DFT results

tetragonal ordered Zr0.5Ti0.5 (P4/mmm)
functional: PBEsol
electronic density of states near the Fermi level (within about 0.4 eV): 1.581 states/eV per atom
frequency of the highest optical mode at Γ in the computed cell: 220.2 cm^-1
alloy formation energy referenced to the Fm-3m phases of zirconium and titanium: 37.44 meV/atom

tetragonal VMo3Cu4Al4 (I4mm)
functional: r2SCAN
formation energy per atom: -0.2 eV atom⁻¹

tetragonal ordered Hg0.5Zn0.5Te (I-42d)
functional: r2SCAN
remark: without LO-TO splitting
highest phonon wavenumber at q = 0 (without LO–TO splitting): 178 cm^-1

10H-SiC (P3m1), at 8 GPa
functional: HSE06
V/N: 10 Å³ per atom
experiment: SiC (P3m1) at ambient pressure: volume = 10.34 Å³/atom (diffraction)

rhombohedral Bi2S2Se (R3m)
functional: r²SCAN+D3(BJ)
ρ_calc: 6.904 g cm⁻³
⟨dNN⟩: 2.820 angstrom
a: 4.054 angstrom
c lattice constant: 28.45 angstrom
average of the 6 shortest interatomic distances from the Bi site: 2.881 angstrom

orthorhombic VRuPtAu (Pmmm), under biaxial strain of -3% in the (100) plane
functional: r²SCAN+D3(BJ)-ATM
remark: doubtful
magnetization M: 0.1 Bohr magnetons per atom

Sr3Ga2Se6 (I4/mmm)
functional: r2SCAN
V/N: 28 Å³ per atom

tetragonal Mg2Ga (P4/nmm)
functional: PBEsol
remark: without LO-TO splitting
highest phonon wavenumber at q = 0 (without LO–TO splitting): 309 cm^-1

YSi2Ge2 (P-3m1)
functional: vdW-DF2
V/N: 23 Å³ per atom

Ge2C3 (I-4m2)
functional: GFN1-xTB (tight binding)
calculated direct band gap: 1.869 eV

MnFeZn4 (P4/mmm)
functional: r2SCAN
remark: without LO-TO splitting
highest phonon wavenumber at q = 0 (without LO–TO splitting): 238 cm^-1

tetragonal Ca2IrCuC (P4/mmm)
functional: HSEsol
V/N: 19 Å³ per atom